Calculated properties

At the r2SCAN+rVV10 level, Al<sub>3</sub>As<sub>2</sub>Sb in P6<sub>3</sub>mc shows a theoretical direct gap E<sub>g</sub>,dir of 1.136 eV.

According to DFT-HSE06, the GaBP<sub>2</sub>(11-20) surface in P3m1 (slab thickness = 7.0 Å) has a theoretical direct gap E<sub>g</sub>,dir of 2.010 eV.

At the DFT-HSE06 level, the Mg<sub>6</sub>SSe<sub>5</sub>(010) surface in C2/m (slab thickness = 11.5 Å) shows a theoretical direct gap E<sub>g</sub>,dir of 2.147 eV.

At the HSE12s level, the (010) surface of BaLaCuS3 in P21/m (6.1 Å film) shows a theoretical direct gap E<sub>g</sub>,dir of 1.951 eV.

At the HSEsol level, a (11-20) film of Y2CF2 (about 7 Å thick (on the ordered crystal's own axes), with Sc for the outermost Y) shows a theoretical direct gap E<sub>g</sub>,dir of 2.569 eV.

According to DFT-r2SCAN, the (010) surface of Cd3Hg2S4Te in Imm2 (8.5 Å film) has a theoretical direct gap E<sub>g</sub>,dir of 0.846 eV.

In the lab, bulk PbS0.5Se0.5 (alloy, Fm-3m) shows a band gap of 0.33 eV (300 K). At the DFT-HSE06 level, the Pb<sub>2</sub>SSe(001) surface in I4<sub>1</sub>/amd (slab thickness = 9.0 Å) shows a theoretical direct gap E<sub>g</sub>,dir of 1.192 eV.

At the DFT-HSE06 level, the Al<sub>2</sub>CS(110) surface in I-42d (slab thickness = 10.6 Å) shows a theoretical direct gap E<sub>g</sub>,dir of 2.220 eV.

At the optB88-vdW level, an atomically thin sheet of Mg<sub>2</sub>SeI<sub>2</sub> in R-3m (3-layer) shows a theoretical direct gap E<sub>g</sub>,dir of 3.251 eV.

Experiment gives Mo0.25W0.75S2 (alloy, P63/mmc) a band gap of 2.27 eV (1 layer, 300 K, scanning tunnelling spectroscopy). At the HSE06+D3(BJ) level, an atomically thin sheet of W<sub>3</sub>MoS<sub>8</sub> in Pm (thickness 1 layer) shows a theoretical direct gap E<sub>g</sub>,dir of 2.277 eV.

At the HSEsol level, the (11-20) surface plane of CaHgI2 in R-3m (11.0 Å film) shows a theoretical direct gap E<sub>g</sub>,dir of 3.894 eV.

At the DFT-HSE06 level, the Pb<sub>3</sub>SnS<sub>2</sub>Se<sub>2</sub>(110) surface in P4/mmm (slab thickness = 6.0 Å) shows a theoretical direct gap E<sub>g</sub>,dir of 1.987 eV.

At the HSE12s level, the (100) surface of CaMgGe in P4/nmm (13.1 Å film) shows a theoretical direct gap E<sub>g</sub>,dir of 0.411 eV.

At the DFT-HSE06 level, the (001) surface of BaZnCl4 in Pbcn (3.4 Å film) shows a theoretical direct gap E<sub>g</sub>,dir of 5.854 eV.

Measurements on bulk PbSnS3 (orthorhombic, Pnma) find a band gap of 1.05 eV. According to DFT (LDA), the (010) face of suredaite (PbSnS<sub>3</sub>) (slab thickness = 7.8 Å) has a theoretical direct gap E<sub>g</sub>,dir of 2.022 eV.

As measured, bulk Y2O3 (Ia-3) has a band gap of 5.6 eV (approximate value). At the GW (G0W0@PBE) level, the Gd2S3-type yttrium oxide(001) surface in Pnma (slab thickness = 6.4 Å) shows a theoretical direct gap E<sub>g</sub>,dir of 5.366 eV.

According to HSE12, the SrSbO<sub>2</sub>Cl(100) surface in Cmcm (slab thickness = 11.3 Å) has a theoretical direct gap E<sub>g</sub>,dir of 3.187 eV.

According to DFT-HSE06, In<sub>2</sub>AlAs<sub>3</sub> in C222<sub>1</sub> has a theoretical direct gap E<sub>g</sub>,dir of 1.206 eV.

At the DFT-HSE06 level, the Mg<sub>2</sub>HgZn<sub>2</sub>Te<sub>5</sub>(100) surface in Imm2 (slab thickness = 6.7 Å) shows a theoretical direct gap E<sub>g</sub>,dir of 2.522 eV.

According to HISS, Cd5S2Se3 in R3m has a theoretical direct gap E<sub>g</sub>,dir of 1.919 eV.

At the HSEsol level, the CsAcS<sub>2</sub>(11-20) surface in R-3m (slab thickness = 6.6 Å) shows a theoretical direct gap E<sub>g</sub>,dir of 2.606 eV.

At the evGW0@PBEsol level, NaAlSe<sub>2</sub> in I4/mcm shows a theoretical direct gap E<sub>g</sub>,dir of 3.869 eV.

According to DFT-PBEsol, the (100) face of CaO<sub>2</sub> (calcium peroxide) in Pna2<sub>1</sub> (slab thickness = 10.5 Å) has a theoretical direct gap E<sub>g</sub>,dir of 2.781 eV.

At the HSE12 level, the (001) surface of In2SnO5 in Cmcm (15.7 Å film) shows a theoretical direct gap E<sub>g</sub>,dir of 3.415 eV.